Computed values

r²SCAN predicts that AcCdPd4 in F-43m, #216 has a calculated band-gap energy of 0.00 eV.
r²SCAN+U gives Cu3NiF6 in C2/m a calculated band-gap energy of 0.84 eV.
HSE predicts that GaOsO4 in I41md has a calculated band-gap energy of 1.31 eV.
HSE predicts that LaO6Ra2Ru in Fm-3m, #225 has a calculated band-gap energy of 2.35 eV.
r²SCAN+rVV10 gives C28H36O2S4Si2 in P-1, #2 a calculated band-gap energy of 0.38 eV.
r²SCAN gives Cu2MoO4 in Fd-3m, #227 a calculated band-gap energy of 1.03 eV.
HSE predicts that Cu2PdS4Sn in I-42m, #121 has a calculated band-gap energy of 0.00 eV.
HSE gives GeMgMn in Pnma, #62 a calculated band-gap energy of 0.00 eV.
HSE gives HfI4 in C2/c a calculated band-gap energy of 2.86 eV.
HSE predicts that MnNaO8S2 in P-1, #2 has a calculated band-gap energy of 2.71 eV.
HSE gives Cs3Mg2NaPb2 in Pm, #6 a calculated band-gap energy of 0.22 eV.
HSE gives O8Pa2Te in C2/m, #12 a calculated band-gap energy of 3.70 eV.
HSE gives niobium disulphide in P1, #1 a calculated band-gap energy of 0.00 eV. Experimentally, NbS2 (P63/mmc) has a band gap of 0 eV (a metal, no gap).
HSE gives HfLi2MnO4 in I-4m2, #119 a calculated band-gap energy of 3.45 eV.
r²SCAN+rVV10 predicts that Cl6DyRbSn in P312, #149 (remark: 4f levels left out) has a calculated band-gap energy of 4.19 eV.
r²SCAN predicts that Ga3Hf in Pm-3m, #221 has a calculated band-gap energy of 0.00 eV.
HSE gives B2CdO6Yb2 in C2/m, #12 a calculated band-gap energy of 1.27 eV.
HSE gives Mn2NbSe6 in C2/m, #12 a calculated band-gap energy of 0.00 eV.
HSE predicts that Cr2O8Rb3Tl in P-3m1, #164 has a calculated band-gap energy of 3.68 eV.
r²SCAN+U gives Ba3CeO9U2 in P3m1, #156 a calculated band-gap energy of 0.66 eV.
HSE predicts that Li4PdCrO6 in C2 has a calculated band-gap energy of 2.40 eV.
HSE predicts that BaY2Si3O10 in P21/m has a calculated band-gap energy of 6.67 eV.
r²SCAN gives EuRuTeO6 in P-31c a calculated band-gap energy of 0.00 eV.
r²SCAN predicts that SrBeGe2O6 in C2/c has a calculated band-gap energy of 3.87 eV.
HSE predicts that N2SrZn2 in C2/m, #12 has a calculated band-gap energy of 1.64 eV. Measurements on N2SrZn2 (P-3m1) find a band gap of 1.6 eV (powder).
HSE gives C5H9NO2PbS in P21 a calculated band-gap energy of 4.14 eV.
HSE gives AgHg2NO5 in Pnma, #62 a calculated band-gap energy of 1.96 eV.
HSE predicts that Sr2GeBr6 in P21/c has a calculated band-gap energy of 4.03 eV.
HSE predicts that O6Sr2TaZn in C2/m, #12 has a calculated band-gap energy of 0.00 eV.
HSE predicts that NaAc2PtO6 in P21/c has a calculated band-gap energy of 0.99 eV.
HSE gives Ca3CuN2O in P4/mmm, #123 a calculated band-gap energy of 0.00 eV.
HSE predicts that Cu3La6O16Sr2Ti in Cmmm, #65 has a calculated band-gap energy of 3.35 eV.